Calculated properties

| crystal | space group | case | method | remark | result | observed |
|---|---|---|---|---|---|---|
| O5Sc2Sr2 | P4/mmm | ε_biax = -0.75% in the (100) plane | DFT-HSE06 | - | calculated E_gap 3.52 eV | - |
| FeCo2Ni | I-4m2 | - | DFT-r2SCAN | - | lowest Γ-point phonon frequency excluding acoustic modes (imaginary reported as negative) 199.7 1/cm | - |
| C4H5BrClN3 | P-1 | at 0.5 GPa | HISS | - | electron effective mass 3.18 m_e | - |
| LuIn2 | P6/mmm | - | r2SCAN+SOC | - | atomic volume 24.0 Å^3/atom | - |
| CuMnZr4 | P4/mmm | - | DFT-HSE06 | - | calculated E_gap 0.00 eV | - |
| Ga2Ru3Ti5 | P3m1 | - | PET-OMat-S (machine-learned potential) | - | compression modulus 135 GPa | - |
| LiS2Sm | P4/mmm | - | DFT-HSE06 | - | maximum atom-resolved spin moment 5.005 μB | - |
| AsCdGePSn | P1 | - | DFT (LDA) | - | atomic volume 22.9 Å^3/atom | - |
| Al5As5InSb | P3m1 | pressure: 4 GPa | LAK | - | median optical excitation energy 4.885 eV | - |
| TiCu2Zn | P4/mmm | - | MACE-MPA-0 (machine-learned potential) | doubtful: it relaxed to a cell whose proportions differ from the given one's by over 8% | lowest Γ-point phonon frequency excluding acoustic modes (imaginary reported as negative) 111.5 1/cm | - |
| stannite Cu2HgSnSe4 | I-42m | - | DFT-r2SCAN | - | atomic volume 24.7 Å^3/atom | volume 24.25 Å³/atom (diffraction) |
| CGaNbZr | P-6m2 | P-6m2 ordering, 33% unlike pairs | PET-OMat-S (machine-learned potential) | - | atomic volume 15.8 Å^3/atom | - |